Computed values

Q: What does PBE give for AuHgPb8 (C222) (+3% biaxial strain in the (010) plane) (remark: doubtful)?
A: The energy relative to the unstrained cell is 7.716 meV/atom.

Q: What does PET-OMAD-S (machine-learned potential) give for Al2As5In4Sb (Cm) (+2% biaxial strain in the (100) plane, other dimensions held)?
A: The energy relative to the unstrained cell is 8.514 meV/atom and the mean in-plane stress, positive in tension is 2.385 GPa.

Q: What does PBE give for O4RuW (Cmmm) (-1.2% biaxial strain in the (001) plane)?
A: The density of states within about 0.2 eV of the Fermi level is 0.528 states/eV per atom, the energy relative to the unstrained cell is 3.988 meV/atom and the mean in-plane stress, positive in tension is -4.326 GPa.

Q: What does PBEsol give for AsCCsLuSc (Pmm2)?
A: The volume is 30.1 Å³/atom.

Q: What does PBE give for Al2N4ScY (Pmm2)?
A: The mean electron effective mass is 0.36 m_e.

Task: estimate the PET-OMat-S (machine-learned potential) result for AsMn3Ni3P2 (P-62m) (remark: not the ground state; without LO-TO splitting).
Answer: highest zone-center phonon frequency 383 cm-1

Task: estimate the PBE0 result for ordered GaP0.4As0.4Sb0.2 (I-4m2) (+3.6% biaxial strain in the (001) plane).
Answer: theoretical smallest direct gap 1.520 eV

Q: What does r²SCAN+rVV10 give for ordered Ga0.5Al1.5BN3 (Cm)?
A: The volume is 11.0 Å³/atom.

Q: What does r2SCAN give for F6Hg2Mg2O (Pmmn)?
A: The theoretical smallest direct gap is 2.430 eV.

Task: estimate the HSE06@PBE result for 2H-SSeW (P63mc).
Answer: theoretical band gap 1.24 eV
Measurements on SSeW (P3m1) find an optical gap of 1.9 eV (film, 1 layer, 0 K, photoluminescence).

Q: What does PET-OMAD-S (machine-learned potential) give for alpha-Ti (+0.5% uniaxial strain along [1-100]) (remark: without LO-TO splitting)?
A: The highest zone-center phonon frequency is 229 cm-1.

Q: What does r²SCAN+rVV10 give for a 2D sheet of ClOV (-1% biaxial strain in its plane)?
A: The ionization energy is 5.72 eV.

Task: estimate the rVV10 result for NbS4W (P-6m2) (on the lattice of NbWSe4).
Answer: mean distance to the nearest neighbour 2.509 Å and mean distance from the S site to its 3 nearest neighbours 2.509 Å

Task: estimate the PW91 result for HgPbBi2 (P3m1) (remark: doubtful).
Answer: mean Fermi velocity 4.092 10⁵ m/s

Task: estimate the PBE result for a 2D sheet of HfIN (remark: without LO-TO splitting).
Answer: highest zone-center phonon frequency 648 cm-1

Task: estimate the PBE+SOC result for BN2Sb (P3m1).
Answer: density of states within about 0.2 eV of the Fermi level 0.234 states/eV per atom and mean Fermi velocity 4.437 10⁵ m/s

Task: estimate the vdW-DF-cx result for HfPtSe4 (P2/m) (remark: doubtful: the gap is so narrow that the bands may be crossed or inverted).
Answer: theoretical band gap 0.07 eV

Q: What does PBEsol give for lonsdaleite Ge?
A: The density is 5.291 g/cm³, the mean distance to the nearest neighbour is 2.452 Å, the lattice constant a is 3.999 Å, the lattice constant c is 6.584 Å and the mean distance from the Ge site to its 4 nearest neighbours is 2.455 Å.
Experimentally, Ge (P63/mmc) has a = 3.986, c = 6.577 Å (nanostructure, synchrotron X-ray diffraction). Experimentally, Ge (α, Fd-3m) has a density of 5.32 g/cm³.

Task: estimate the LDA result for CuNiRh (I4mm) (-1% biaxial strain in the (001) plane).
Answer: density of states within about 0.2 eV of the Fermi level 1.628 states/eV per atom, mean Fermi velocity 2.234 10⁵ m/s, spin polarisation near the Fermi level -14.60 % and largest spin moment on one atom 0.357 μB

Task: estimate the r2SCAN result for hexagonal La2O3.
Answer: volume 16.4 Å³/atom
Measurements on La2O3 (Ia-3) find a volume of 18.62 Å³/atom (diffraction).

Q: What does PET-MAD-S 1.6 (machine-learned potential) give for N8Si5Zr (I-4) (on the lattice of GeSi5N8)?
A: The lowest optical phonon at the zone centre (negative if imaginary) is -57.72 cm⁻¹.

Task: estimate the PBE result for Ge2Hf2NiPt (P-4m2) (+2% biaxial strain in the (001) plane).
Answer: lowest optical phonon at the zone centre (negative if imaginary) 100.2 cm⁻¹

Q: What does r2SCAN give for Al3As2Sb (P3m1) (+0.5% biaxial strain in the (0001) plane) (remark: without LO-TO splitting)?
A: The highest zone-center phonon frequency is 377 cm-1.

Task: estimate the MACE-MPA-0 (machine-learned potential) result for N2OSiTi (Cm).
Answer: lowest optical phonon at the zone centre (negative if imaginary) 130.8 cm⁻¹